Calculated properties

At the DFT-LDA level, Ru2SiGe in No. 225 ((1+1) SL) shows a volume of 12.7 Å³ per atom.
According to PET-OMat-S (machine-learned potential), V6AlGa in No. 115 ((2+2) SL) has a volume of 13.8 Å³ per atom.
According to GGA-PBEsol, TaIrP in No. 62 has a volume of 14.2 Å³ per atom.
At the SevenNet-0 (machine-learned potential) level, In4P2AsSb in I-4 shows a volume of 29.5 Å³ per atom.
According to GGA-PBEsol, HfTiAs in No. 35 ((2+2) SL) has a volume of 17.2 Å³ per atom.
At the r²SCAN level, MgCdScN in No. 13 ((2+2) SL) shows a volume of 18.0 Å³ per atom.
At the HISS level, Heusler FeCo2Ge in Fm-3m shows a volume of 11.6 Å³ per atom.
According to PET-OMat-S (machine-learned potential), Ti3Au in P4/mmm has a volume of 17.1 Å³ per atom. In experiments on Ti3Au (Pm-3m), the volume is 17.83 Å³/atom (diffraction).
According to GGA-PBEsol, Ti3Mn3O in P-31m (2 + 2 superlattice) has a volume of 13.2 Å³ per atom.
At the HSE level, TaSbRh6 in No. 123 ((2+2) SL) shows a volume of 14.6 Å³ per atom.
At the MACE-MPA-0 (machine-learned potential) level, PtCu3 in Pm-3m shows a volume of 13.0 Å³ per atom.
At the PET-OMat-S (machine-learned potential) level, ZrTiSi4 in No. 38 ((1+1) SL) shows a volume of 15.6 Å³ per atom.